First-principles data

With HSE06, we obtain for AlCdInO4 (R3m) a calculated E_gap of 2.58 eV.

Calculations on Ti2V2CN3 (Cmmm) with r²SCAN yield a mean density of states in a window of roughly ±0.2 eV centred on E_F of 0.503 states/eV per atom.

With MS0, we obtain for PtAuAg2 (P4mm) an enthalpy of formation of 0.01 eV atom⁻¹.

With PBEsol, we obtain for Ba3Sr3P3ICl2 (Cm) (-3.6% biaxial strain parallel to (001), zero out-of-plane strain) (remark: without LO-TO splitting) a highest-frequency Γ mode without LO–TO splitting of 269 1/cm.

With r²SCAN, we obtain for InGa3AlN5 (R3m) an enthalpy of formation of -0.66 eV atom⁻¹.

Calculations on NaAgYInI6 (R3) with PBEsol (remark: doubtful) yield an effective mass of electrons of 0.89 m_e.

Calculations on Au2CdSiSeTe3 (Cm) with r²SCAN+rVV10+SOC yield an enthalpy of formation of -0.12 eV atom⁻¹.

With PBEsol, we obtain for Hf3Ni (P4/mmm) an enthalpy of formation of -0.22 eV atom⁻¹.

With TM, we obtain for D019 MoRh3 a volume per atom of 14.0 Å³/atom. In experiments on MoRh3 (P63/mmc), the volume is 14.02 Å³/atom (diffraction).

With GAM, we obtain for Cs5AgO2Te (P4/mmm) (remark: without LO-TO splitting) a highest-frequency Γ mode without LO–TO splitting of 427 1/cm.

With evGW0@r²SCAN, we obtain for MgCdTeS (Pm) a calculated lowest direct bandgap of 2.364 eV.

Calculations on Ba2Sr3Pd (Immm) with r²SCAN+SOC yield a volume per atom of 51.1 Å³/atom.